First-principles data

ZnMg2O3 (space group I4/mmm), -0.8% [100] uniaxial strain by LDA -> volume 9.2 A^3/atom
Sr4Te3Se (space group Pm-3m), on the lattice of Ca4Te3Se by PBE -> theoretical bandgap energy 1.58 eV
BaSrTi2O6 (space group Cm) by PBEsol -> volume 12.2 A^3/atom
NaKHgTe2 (space group P-4m2) by PBE+D3(BJ) -> volume 36.5 A^3/atom
ZnLaPO (space group P4/nmm) by SCAN -> theoretical bandgap energy 0.89 eV; vs measured: band gap 1.5 eV (approximate)
SiO2 (space group Fd-3m) by LDA -> theoretical bandgap energy 6.70 eV; vs measured: SiO2 (amorphous, fused silica): band gap 9.0 eV (298 K)
Nb2O5 (space group I4/mmm) by PBE (remark: doubtful) -> CBM effective mass 0.38 m_0; vs measured: Nb2O5 (phase not stated): electron mass 3 m_e (density-of-states)
Ta3NbC4 (space group Cmmm) by MACE-MPA-0 (machine-learned potential) -> B0 373 GPa
SnCu3 (space group P63/mmc), +3% [1-100] uniaxial strain by r2SCAN -> lattice parameter a 5.640 Å, crystallographic density Dx 9.051 g/cm³, mean distance to the closest neighbouring atom 2.610 Å, shortest Sn nearest-neighbour distance 2.717 Å, longest Sn–neighbour distance in the first coordination sphere 2.824 Å, ⟨ε⊥⟩ -1.034 %; vs measured: unstrained SnCu3 (phase not stated): density 8.9 g/cm³ (298 K)
KYCr2O6 (space group P-6m2) by PBE -> volume 11.8 A^3/atom
HfSiO4 (space group Cmmm), -0.75% [001] uniaxial strain by PBE -> softest optical mode frequency at q = 0 (negative if unstable) 151.6 1/cm
MnCdSe2 (space group Cm), +2.25% [001] uniaxial strain by r2SCAN (remark: doubtful) -> reciprocal of the direction-averaged inverse hole effective mass 0.444 m_0
NdOI (space group P4/nmm), under an applied pressure of 2 GPa by PBE+D3(BJ) -> volume 22.8 A^3/atom
FeCo5Pd2 (space group P3m1) by MACE-MPA-0 (machine-learned potential) -> B0 172 GPa
P4S5 (space group P21/m), under an applied pressure of 3 GPa by HSE06 -> theoretical direct gap Eg,dir 2.992 eV
wurtzite AlAs by PBE -> volume 23.5 A^3/atom; vs measured: AlAs (F-43m): volume 22.67 Å³/atom (diffraction)
NaI (space group Fm-3m) by GW (G0W0@LDA) -> theoretical direct gap Eg,dir 5.624 eV; vs measured: band gap 5.9 eV (300 K, Tl-activated scintillator)
MgSnSe2 (space group P4mm), under an applied pressure of 3 GPa by optB88-vdW -> N(E) within ~0.2 eV of EF 0.164 states/eV per atom, average Fermi velocity 4.772 10⁵ m/s
TaVNb2O10 (space group Cm), at 2.5 GPa by r2SCAN (remark: doubtful: the cells may differ in a second way, such as a distortion that only some of them made, so their differences needn't come from the stated change) -> shortest V nearest-neighbour distance 1.684 Å, longest V–neighbour distance in the first coordination sphere 2.009 Å
TiPbLa2O6 (space group R-3) by PBE+U -> C13 36.62 GPa, C33 135.9 GPa, C44 32.85 GPa, Poisson's ratio (Hill) 0.302, longitudinal wave velocity of the polycrystalline aggregate 4.678 km s⁻¹, vt (polycrystal) 2.490 km s⁻¹
Cd4HgS3Se2 (space group R3m) by Stillinger-Weber (force field) -> shear modulus (VRH average) 33.57 GPa, polycrystalline Young's modulus (Hill) 84.44 GPa, C11 105.6 GPa, C12 35.17 GPa, C13 32.68 GPa, C33 110.3 GPa
Ga3Mo2 (space group P4/m), in the unit cell of Ta2Ga3 by PBEsol -> N(E) within ~0.2 eV of EF 0.844 states/eV per atom
ZrSiO4 (space group Cmmm) by r2SCAN -> softest optical mode frequency at q = 0 (negative if unstable) 142.7 1/cm
zinc-blende BP (space group F-43m) by PBE -> crystallographic density Dx 2.944 g/cm³, mean distance to the closest neighbouring atom 1.971 Å, lattice parameter a 4.551 Å, avg. NN distance at the B site (4 neighbors) 1.971 Å; vs measured: density 2.9 g/cm³ (sphalerite, low-temperature form), a = 4.538 Å
Sn2Ge2Se3Te (space group P4/mmm) by PET-OMAD-S (machine-learned potential) -> E_f -0.26 eV atom⁻¹
Co2Te3 (space group R-3) by WC -> net magnetic moment μ 0.12 μB per atom
CaPbCrNbO6 (space group F-43m) by PBE+U -> largest atomic spin magnetic moment 2.611 μB
Co5Ge2Si3 (space group P4/mmm) by PBE -> net magnetic moment μ 0.27 μB per atom
Zn2CdAs2 (space group P-42m) by PBE (remark: doubtful) -> N(E) within ~0.2 eV of EF 0.157 states/eV per atom
CrVNi3Sb4 (space group P63/mmc) by PBE -> volume 17.5 A^3/atom
HCrO2 (space group Pm) by SevenNet-l3i5 (machine-learned potential) (remark: doubtful) -> volume 9.1 A^3/atom; vs measured: HCrO2 (Pmn21): volume 7.70 Å³/atom (diffraction)
B3PAsSb (space group P3m1) by PBE -> reciprocal of the direction-averaged inverse hole effective mass 0.252 m_0, shear modulus (VRH average) 111.5 GPa, polycrystalline Young's modulus (Hill) 257.4 GPa, C11 279.1 GPa, C12 49.13 GPa